1. CSi$_9$ (No. 82): SevenNet-0 (machine-learned potential) lowest optical phonon at the zone centre (negative if imaginary) 159.4 cm⁻¹
2. GeTa (No. 194): r2SCAN (remark: doubtful) density of states within about 0.2 eV of the Fermi level 0.463 states/eV per atom
3. Co$_2$NiPd (No. 47): EAM (force field) shear modulus (Hill average) 53.68 GPa, Young's modulus (Hill average) 145.4 GPa, Poisson's ratio (Hill average) 0.354, longitudinal speed of sound in a polycrystal 4.968 km/s, transverse speed of sound in a polycrystal 2.360 km/s, elastic Debye temperature 343.4 K
4. F$_{12}$GeNi$_3$Rb$_2$ (No. 166): r2SCAN calculated gap between filled and empty bands at the mesh's k-points, which can be wider than the band gap (0 if under 0.1 eV) 2.46 eV
5. AlB$_5$N$_4$P$_2$ (No. 156), under 1.5 GPa pressure: rev-vdW-DF2 lattice constant a 2.827 Å, lattice constant c 18.30 Å, density 2.610 g/cm³, mean distance to the nearest neighbour 1.684 Å, shortest distance from P to its first shell of neighbours 1.752 Å, longest distance from P to its first shell of neighbours 1.762 Å
6. HgNa$_4$P$_2$ (No. 166): r2SCAN static dielectric constant 8.7
7. InGaN2 (Cm), +1.8% shear strain between [100] and [010]: PBE0@PBE calculated band gap 2.10 eV [experiment: In0.5Ga0.5N (alloy, wurtzite, P63mc): band gap 1.75 eV (film, 295 K, optical absorption)]
8. ZrPtSi (Pnma), +5.4% shear strain between [001] and [010]: MACE-MPA-0 (machine-learned potential) energy relative to the unstrained cell 16.51 meV/atom, shear stress 5.852 GPa
9. L12 Cu$_3$Pd (No. 221), +1% biaxial strain parallel to (111): r²SCAN+SOC calculated band gap 0.00 eV [experiment: unstrained Cu3Pd (Fm-3m): band gap 0 eV (a metal, no gap)]
10. BaN$_2$Si (No. 187): PBEsol (remark: doubtful: it includes the strain energy of another functional's geometry) formation energy 1.09 eV/atom
11. O$_5$TaV (No. 6), under 6 GPa pressure: optB88-vdW calculated smallest direct gap 1.291 eV
12. Cl$_6$InK$_3$ (No. 225): r2SCAN volume 31.8 Å³/atom [experiment: Cl6InK3 (P21/c): volume 27.65 Å³/atom (295 K, diffraction)]
13. Ca3LaSi8 (P-4m2): r2SCAN density 3.197 g/cm³, mean distance to the nearest neighbour 2.556 Å, lattice constant a 4.319 Å, lattice constant c 13.47 Å, mean distance from the Si site to its 3 nearest neighbours 2.373 Å
14. cubic AsB, under +2.25% shear between [001] and [110]: GFN1-xTB (tight binding) energy relative to the unstrained cell 3.179 meV/atom, shear stress 3.460 GPa
15. C$_3$Cr$_2$N$_3$Zr$_4$ (No. 99), spins antiparallel between neighbouring (100) planes: LDA (remark: doubtful: the run may have ended in a false, metastable or unconverged electronic or spin state) magnetic moment 0.00 μB/atom
16. O$_3$PbTi (No. 38): PBE volume 13.0 Å³/atom [experiment: O3PbTi (P4mm): volume 12.63 Å³/atom (diffraction)]
17. double perovskite Ba$_2$O$_6$ScTa (No. 225): LDA calculated smallest direct gap 2.927 eV [experiment: band gap 4.66 eV (powder, diffuse reflectance)]
18. Al$_2$Ga$_3$InSb$_6$ (No. 156): SevenNet-0 (machine-learned potential) shear modulus (Hill average) 15.09 GPa, Young's modulus (Hill average) 40.46 GPa, elastic constant C11 62.90 GPa, elastic constant C12 32.35 GPa, elastic constant C13 30.91 GPa, elastic constant C33 66.67 GPa
19. AlO$_3$Sc (No. 161): PBEsol volume 9.7 Å³/atom [experiment: AlO3Sc (Pnma): volume 9.30 Å³/atom (293 K, diffraction)]
20. Al$_2$GaSb$_3$ (No. 156): PET-MAD-S 1.6 (machine-learned potential) formation energy -0.25 eV/atom
21. Al$_3$Ga$_2$InP$_6$ (No. 157): PBE bulk modulus 77 GPa
22. gray selenium (Se), +2% [0001] uniaxial strain: PBE+D3(BJ) energy relative to the unstrained cell 2.056 meV/atom, uniaxial stress, positive in tension 1.384 GPa
23. AlCGaO (No. 186): PBEsol (remark: without LO-TO splitting) highest zone-center phonon 826 cm-1
24. BiSbSeTe$_2$ (No. 8), +4.5% biaxial strain parallel to (001): r²SCAN+D3(BJ) lattice constant a 21.43 Å, lattice constant b 4.446 Å, lattice constant c 7.193 Å, density 6.562 g/cm³, mean distance to the nearest neighbour 2.973 Å, shortest distance from Te to its first shell of neighbours 2.953 Å
25. half-Heusler RuSbTi (No. 216): rSCAN formation energy -0.53 eV/atom
26. Zr2Ti3N5 (R-3m): BLYP density of states within about 0.2 eV of the Fermi level 0.401 states/eV per atom
27. Al$_2$AsO$_8$P (No. 16), -0.8% biaxial strain parallel to (100): PBE+D3(BJ) electron effective mass 0.67 m_e
28. gamma-In2S3 (P-3m1), +2% biaxial strain in the (0001) plane: PBE+D3(BJ) volume 23.0 Å³/atom [experiment: unstrained In2S3 (R-3c): volume 21.83 Å³/atom (diffraction)]
29. D88 Si$_3$V$_5$: PBEsol lattice constant a 7.054 Å, lattice constant c 4.779 Å, density 5.466 g/cm³, mean distance to the nearest neighbour 2.427 Å [experiment: a = 7.135, c = 4.842 Å (hexagonal, Mn5Si3 type, phase marked (C) in the table), density 5.27 g/cm³ (hexagonal, stabilized by carbon, boron or nitrogen)]
30. InS, sheet, +2.4% uniaxial strain along a shortest lattice vector, other dimensions held: CHGNet 0.3.0 (machine-learned potential) energy relative to the unstrained cell 1.726 meV/atom, uniaxial stress, positive in tension 0.650 N/m
31. MgMoO$_6$Sr$_2$ (No. 87), +2.4% [100] uniaxial strain: HSEsol calculated smallest direct gap 3.505 eV [experiment: unstrained MgMoO6Sr2 (I4/m): band gap 2.7 eV (powder, diffuse reflectance)]
32. TaNb2Ru9 (P-3m1), -0.8% biaxial strain in the (10-10) plane: PET-OMat-S (machine-learned potential) volume 14.7 Å³/atom